crystal	symmetry	case	theory	remark	result	observed
wurtzite GaP(11-20)	#186	7.7-Å-thick slab	rSCAN	-	electron affinity (EA) 3.85 eV	GaP (F-43m): electron affinity 3.8 eV
PtRb3O2(100)	#136	6.5-Å-thick slab	PBE	-	workfunction 2.07 eV	-
InSe	#160	isolated sheet, 2-layer slab	optB88-vdW	-	electron affinity (EA) 5.06 eV	InSe (layered, R3m): electron affinity 4.45 eV (few layers)
Al4CuRu	#123	Zn_Al defect, 12.5% Zn-doped	optB88-vdW	-	electronic DOS in a window of about ±0.4 eV centered on the Fermi energy 0.357 states/eV per atom	-
beta-Ge3N4	P63/m	-	PBEsol	-	B0 187 GPa	bulk modulus 218 GPa (β)
VTaN2(11-20)	#187	7.1-Å-thick slab	PBEsol	-	net magnetization 0.18 μB/atom	-
HfSi4C5	I-4	neutral C vacancy (next to 4 Si), 40-atom cell	r²SCAN	doubtful	average outward displacement of the defect's nearest neighbors 0.110 Å	-
PtSn4	Ccce	(001) surface, 9.6 Å film	PBE	-	workfunction 4.42 eV	PtSn4 (orthorhombic PtSn4, Ccce): work function 4.7 eV (film, (010) face, photoemission secondary electron cut-off)
Ni2CoSi6(11-20)	#164	3.8-Å-thick slab	PBEsol	-	surface energy γ 1.65 J/m^2	-
AlGaSb2(11-20)	#160	13.2-Å-thick slab	HSE06@PBE	-	electron affinity (EA) 3.76 eV	-
HfTi2CN2(110)	#139	8.9-Å-thick slab	LDA	-	electronic DOS in a window of about ±0.2 eV centered on the Fermi energy 0.317 states/eV per atom	-
MoAl5	P-1	neutral Al vacancy (next to 9 Al and 3 Mo), 36-atom cell, Mo-rich	PET-OMat-S (machine-learned potential)	-	defect formation energy 1.03 eV	-